Simulation summary

As measured, ZnO (P63mc) at ambient pressure has a shear modulus of 44.2 GPa and a Young's modulus of 116 GPa (ceramic, 298 K, 1.8% porosity). As measured, ZnO (zincite, P63mc) at ambient pressure has a Poisson's ratio of 0.357 (polycrystal, 298 K, 99% dense, ultrasonic interferometry). PET-OMAD-S (machine-learned potential) predicts that cubic zinc oxide (ZnO) (F-43m, cubic) (at 6 GPa) has an isotropic shear modulus μ (Hill approximation) of 33.07 GPa, a Hill Young's modulus EH of 93.13 GPa, a C11 of 190.2 GPa, a C12 of 158.2 GPa, a C44 of 53.57 GPa and a Poisson's ratio (Voigt–Reuss–Hill average) of 0.408.
PBEsol gives antiperovskite BiCa3N an isotropic shear modulus μ (Hill approximation) of 50.81 GPa, a Hill Young's modulus EH of 118.4 GPa, a C11 of 125.7 GPa, a C12 of 25.61 GPa and a C44 of 51.33 GPa.
In the lab, BaF2 (Fm-3m) shows a density of 4.886 g/cm³ (fluorite, 298 K, X-ray density) and a = 6.18 Å (CaF2 type (C1)). PBEsol predicts that cubic BaF2 (Fm-3m) has a crystal density of 5.053 g/cm^3, a mean nearest-neighbour (NN) spacing of 2.655 Å, a cell length a of 6.131 Å and a mean distance d_avg of the 8 nearest atoms from the Ba site of 2.655 Å.
When BN (hexagonal (layered), P63/mmc) is measured, the smallest direct gap is 6.42 eV (film, 300 K, photocurrent excitation spectroscopy). GW (G₀W₀@PBE) predicts that w-BN (at 9 GPa) has a computed smallest direct gap of 10.38 eV.